formula	space group	case	theory	remark	result	experimental value
YAl$_2$AsSe$_6$	P1, triclinic	-	r²SCAN+rVV10	-	volumetric mass density 4.32 g/cm³; atomization energy per atom 4.15 eV atom⁻¹	-
LiBO$_2$	I$\bar{4}$2m, tetragonal	-	r²SCAN+rVV10	-	cell volume per atom 13.1 Å3/atom	LiBO2 (P21/c): volume 9.26 Å³/atom (diffraction)
NaY(O2)2	Fddd	-	HSE06	-	magnetic moment 0.00 Bohr magnetons per atom	-
PdGeS$_3$	Pmma, orthorhombic	temperature: 300, bands: hse06, carriers: holes, doping: 19	phonons at Γ and the response to a field (r²SCAN+rVV10)	-	static relative permittivity supplied to AMSET 9.0; effective PO phonon energy ħω_PO 25 meV	-
LaPd$_7$B$_2$	P$\bar{6}$m2, hexagonal	-	PBEsol	-	magnetic moment 0.00 Bohr magnetons per atom	-
LiCe$_2$HO$_3$	Immm, orthorhombic	-	r2SCAN	the magnetic order is undecided	maximum local moment m$_{max}$ 0.89 μB; saturation magnetization 0.00 T; ferromagnetic stabilization energy relative to the lowest competing magnetic order 0.0 meV per magnetic atom	-
Ag$_{28}$O$_9$	P$\bar{4}$2m, tetragonal	wavelength: 555, thickness: 200	r2SCAN	-	lowest of the three principal plasma energies 0.21 eV; intermediate-to-maximum principal plasma frequency ratio 1; spectral reflectance at 555 nm 25 %; −ε$_1$/ε$_2$ at 555 nm 0.00; CIELAB L* 57; color coordinate a* 12	-
LiBiO$_2$	Ibam, orthorhombic	-	r2SCAN	-	r2SCAN high-frequency relative permittivity 4.88	-
SrPdTl$_2$	Cmcm, orthorhombic	-	r2SCAN	-	cell volume per atom 25.8 Å3/atom	volume 25.20 Å³/atom (273 K, diffraction)
NaCaScF$_6$	P3, trigonal	without spin polarization	r2SCAN	-	formation energy from the elements -3.96 eV atom⁻¹	-
MgInGaTe4	I-4	-	r²SCAN+rVV10	-	volumetric mass density 5.13 g/cm³; atomization energy per atom 3.08 eV atom⁻¹	-
Lu$_2$(CN$_2$)Br$_4$	C2/m, monoclinic	-	HSE06	-	theoretical minimum direct band gap 4.34 eV	-